| crystal | symmetry | system | observed | functional | result |
|---|---|---|---|---|---|
| hafnium nitride Hf$_4$N$_5$ | I4/m, no. 87 | - | - | r2SCAN | occupation n_5d per Hf atom 2.1; occupied Hf 5d band center relative to the Fermi level -4.80 eV; occupation n_2p per N atom 4.1; occupied N 2p band center relative to the Fermi level -4.54 eV |
| Zr$_2$Fe$_5$SiB$_2$ | Pm, no. 6 | - | - | r2SCAN | cell volume per atom 12 Å³ per atom |
| Cu3Co3Te2O16 | P1 | - | - | r2SCAN+U | B/G 1.78; longitudinal wave velocity 6.22 km/s; S-wave velocity V$_S$ 3.53 km/s; Debye-averaged speed of sound 3.92 km/s; T$_{Debye}$ 533 K; minimum lattice thermal conductivity 1.5 W/(m K) |
| lanthanum platinum germanide LaPtGe$_2$ | Immm, no. 71 | - | - | r2SCAN | plasma frequency ω$_p$ 3.23 eV; √⟨v_F²⟩ 5.25 ×10⁵ m/s; product of resistivity and mean free path 26.2 ×10⁻¹⁶ Ω m²; lowest plasma frequency ω$_p$ 2.32 eV; ħω_p (max) 3.90 eV; ρλ product along the best axis 19.0 ×10⁻¹⁶ Ω m² |
| tantalum cobalt arsenide Ta$_4$CoAs | I422, no. 97 | - | - | r2SCAN | mean net atomic charge of Ta from Bader analysis 0.68 e; mean net atomic charge of Co from Bader analysis -1.20 e; mean net atomic charge of As from Bader analysis -1.51 e |
| CoNi$_5$Zn$_4$ intermetallic | P4/mmm, no. 123 | - | - | r2SCAN | bulk elastic modulus 178 GPa |
| TaNb$_6$Mo$_5$ intermetallic | Cmmm, no. 65 | - | - | r2SCAN | elastic shear modulus 65.7 GPa; Young's modulus 179 GPa; Poisson's ratio 0.36; theoretical density 9.98 g cm⁻³; bulk modulus −V(∂P/∂V) 218 GPa; elastic anisotropy (universal index) 0.83 |
| RbCdGeAs$_2$ | P$\bar{1}$, no. 2 | - | - | HSE06 | calculated band gap 1.4 eV |
| Ca2FeRhO6 | P-1 | - | - | r2SCAN+U | logarithmic volume derivative of the magnetic moment 0.22; bulk modulus −V(∂P/∂V) 170 GPa |
| BiCu3O2(SeO3)2Cl | Pmmn | - | volume = 14.73 Å³/atom (diffraction) | r2SCAN+rVV10 | cell volume per atom 15 Å³ per atom |
| cesium cobalt neptunium oxide Cs$_2$CoNpO$_6$ | I4/mmm, no. 139 | - | - | r2SCAN+U shifted to the HSE06 gap | calculated energy difference ΔE (absorption onset minus band gap) 0.62 eV; lowest photon energy with direct absorption coefficient α$_{dir}$ ≥ 10 μm⁻¹ 2.69 eV; direct optical absorption coefficient α at λ = 589 nm 0.011 per μm; photovoltaic efficiency limit of a 0.5 μm film from direct optical transitions 7.9 % |
| Sr3Pt2O6 | C2/c | - | - | r2SCAN | elastic shear modulus 48.0 GPa; Young's modulus 126 GPa; Poisson's ratio 0.31; theoretical density 7.83 g cm⁻³; bulk modulus −V(∂P/∂V) 108 GPa; elastic anisotropy (universal index) 0.32 |
| Pd4BiSe | Imma | - | - | r2SCAN | ρλ along the worst axis 27.4 ×10⁻¹⁶ Ω m² |
| HfZrPd intermetallic | P4/nmm, no. 129 | - | - | r2SCAN | ρλ along the worst axis 15.9 ×10⁻¹⁶ Ω m² |
| Zr3Ni2IrAl3 | P-62m | 193Ir Mössbauer spectrum | - | r2SCAN | isomer shift at Ir nuclei with respect to a metallic Ir absorber 1.58 mm/s |
| VFeCu | Cmcm | - | - | r2SCAN | real part of the relative permittivity at 633 nm 1.3; Im(ε) at 633 nm 20 |